Computed values

Within r²SCAN, LaRh2Zn3 (P6/mmm) (-1% uniaxial strain along [1-100]) is found to have a lattice parameter a of 5.396 angstrom, a unit cell dimension c of 4.112 angstrom, a mass density of 8.601 g/cc, an average nearest-neighbor distance ⟨d_NN⟩ of 2.668 angstrom, a shortest Rh nearest-neighbour distance of 2.583 angstrom and a longest center-to-vertex distance in the Rh coordination polyhedron of 2.583 angstrom.

trigonal AlHgRbF₆ (P312, trigonal) was studied in N12 (remark: doubtful), where its hole conductivity effective mass (directional harmonic mean) equals 6.261 m₀.

orthorhombic In₄N₃As (Pmm2, orthorhombic) was studied in HSE12s, where its theoretical energy band gap equals 0.00 eV.

InSbSeTe2 (C2/m) (on the lattice of BiSbSeTe2) was studied in r²SCAN+D3(BJ) (remark: without LO-TO splitting), where its highest Γ-point phonon frequency equals 180 1/cm.

Within PBEsol, monoclinic Sn₂Cd₂S₃Se (Cm, monoclinic) is found to have a Hill shear modulus of 26.93 GPa, a polycrystalline Young's modulus (Hill) of 70.97 GPa, a Poisson's ratio (Voigt–Reuss–Hill average) of 0.318, an aggregate compressional wave velocity V_P of 4.125 km/s, a v_t (polycrystal) of 2.131 km/s and an elastic Debye temperature θ_D of 252.3 K.

Within HSE06, hexagonal CdRbP (P6₃/mmc, hexagonal) is found to have a theoretical minimum direct band gap of 0.929 eV.

trigonal AlGa₂PSb₂ (P3m1, trigonal) (biaxially strained by +1% in the (101̄0) plane) was studied in PET-OMat-S (machine-learned potential), where its E_strain equals 1.739 meV/atom and its average in-plane normal stress (+ tensile, − compressive) equals 1.034 GPa.

Within HSE06, monoclinic ZnCa₃O₄ (Pm, monoclinic) is found to have a theoretical energy band gap of 3.44 eV.

rhombohedral TaCaO₃ (R3c, rhombohedral) was studied in MACE-MPA-0 (machine-learned potential), where its minimum optical phonon frequency ω_min at the Γ point (imaginary modes negative) equals 126.0 1/cm.

tetragonal MgZnPt₂Sr (I4̄m2, tetragonal) was studied in PET-OMAD-S (machine-learned potential), where its bulk elastic modulus equals 86 GPa.

trigonal Ca₂SrP₂ (P3̄m1, trigonal) was studied in PET-OMAD-S (machine-learned potential), where its bulk elastic modulus equals 41 GPa.

orthorhombic ordered Si₀.₅Ge₀.₅ (Pmma, orthorhombic) was studied in GFN1-xTB (tight binding), where its volume per atom equals 23.1 Å³ per atom.

Within PET-MAD-S 1.6+D3(BJ) (machine-learned potential), orthorhombic SiSSe (Cmmm, orthorhombic) is found to have a volume per atom of 24.6 Å³ per atom.

Within r²SCAN+rVV10, trigonal Ga₂NiO₄ (P3̄m1, trigonal) is found to have a volume per atom of 10.8 Å³ per atom.

Within PBEsol, anatase TiO₂ (I4₁/amd, tetragonal) (biaxially strained by -1% in the (100) plane) is found to have a minimum optical phonon frequency ω_min at the Γ point (imaginary modes negative) of 131.3 1/cm, a Tr(κ_L)/3 at 300 K of 10.14 W m⁻¹ K⁻¹, a κ_ph(300 K) perpendicular to the c axis of 12.29 W m⁻¹ K⁻¹, a lattice thermal conductivity in the c direction at 300 K of 5.822 W m⁻¹ K⁻¹ and an orientation-averaged phonon thermal conductivity at 300 K for isotopically pure material of 10.17 W m⁻¹ K⁻¹. In experiments on TiO2 (I41/amd), the thermal conductivity is 13.9 W/(m K) (film, 345 nm, in the basal plane, 295 K, beam-offset time-domain thermoreflectance) and the thermal conductivity is 4.3 W/(m K) (film, 345 nm, along c, 295 K, time-domain thermoreflectance). In experiments on TiO2 (anatase, I41/amd), the thermal conductivity is 5.7 W/(m K) (300 nm polycrystalline sputtered film, through-thickness, electrical conductivity below 3 S/m, pulsed light heating thermoreflectance).

Within PBEsol, B27 TiSi (biaxially strained by -0.5% in the (001) plane) is found to have an electronic density of states near the Fermi level (within about 0.2 eV) of 0.300 states/eV per atom, an E_strain of 0.789 meV/atom and an average in-plane normal stress (+ tensile, − compressive) of -1.724 GPa.